Simulation summary

BaPbSn2O6 in No. 38, (100) in-plane biaxial strain of -3% by r2SCAN => volume 13.4 Å^3/atom
ZrSi3O8 in R3m, at 1.5 GPa by WC => volume 19.9 Å^3/atom
AgInSb2 in No. 187 by MACE-MPA-0 (machine-learned potential) => volume 27.2 Å^3/atom
Pb3GeSn2 in Imm2 by r2SCAN => volume 36.3 Å^3/atom
CsSnClI2 in Pmmm, -1% uniaxial strain along [010] by PBE+D3(BJ) => volume 41.4 Å^3/atom
Fe2GaO4 in No. 74, (001) in-plane biaxial strain of -2.4% by MACE-MPA-0 (machine-learned potential) => volume 11.1 Å^3/atom
K4Li2AsP in No. 38, (001) in-plane biaxial strain of +1.5% by PET-OMAD-S+D3(BJ) (machine-learned potential) => volume 27.1 Å^3/atom
zinc-blende CuCl by LDA => volume 17.7 Å^3/atom; vs experimental value: volume = 19.90 Å³/atom (diffraction)
TaNbC2 in No. 123 by PBE => volume 11.2 Å^3/atom
Hg6S2SeTe3 in Cm, +1% biaxial strain in the (001) plane by MACE-MPA-0+D3(BJ) (machine-learned potential) => volume 31.3 Å^3/atom
CoSi in No. 225 by PBEsol => volume 12.3 Å^3/atom
Ag2BiPO6 in No. 146 by LDA => volume 12.1 Å^3/atom
cubic GaAs, (001) in-plane biaxial strain of +1% by GFN1-xTB (tight binding) => volume 24.3 Å^3/atom; vs experimental value: unstrained GaAs (F-43m): volume = 22.59 Å³/atom (diffraction)
Ru4Co3 in No. 146, under an applied pressure of 10 GPa by MACE-MPA-0 (machine-learned potential) => volume 12.2 Å^3/atom
Mg7Ta in No. 225, uniaxial [001] strain of +1% by MACE-MPA-0 (machine-learned potential) => volume 21.1 Å^3/atom
TaW2 in No. 164 by PBEsol => volume 16.2 Å^3/atom
Sn2BiNbO6 in No. 123 by MACE-MPA-0 (machine-learned potential) => volume 15.5 Å^3/atom
Cd4ZnTe5 in Imm2, -1.5% biaxial strain in the (001) plane by Stillinger-Weber (force field) => volume 32.3 Å^3/atom
Fe3Co3Ni4 in No. 99, uniaxial [001] strain of +1% by SevenNet-0 (machine-learned potential) => volume 10.9 Å^3/atom
Pt2CuAl5 in Pm, -1.5% biaxial strain in the (010) plane by r2SCAN => volume 14.6 Å^3/atom
Li2GaAlO4 in No. 20, (001) in-plane biaxial strain of +2% by SevenNet-0+D3(BJ) (machine-learned potential) => volume 11.1 Å^3/atom
B2 CsBr by PET-OMAD-S (machine-learned potential) => volume 38.1 Å^3/atom
alpha-PbF2 in Pnma, +0.5% biaxial strain in the (010) plane by SevenNet-0 (machine-learned potential) => volume 16.9 Å^3/atom; vs experimental value: unstrained PbF2 (Pnma): volume = 16.01 Å³/atom (diffraction)
VN in No. 189 by PBE => volume 9.3 Å^3/atom; vs experimental value: VN (Fm-3m): volume = 8.82 Å³/atom (293 K, diffraction)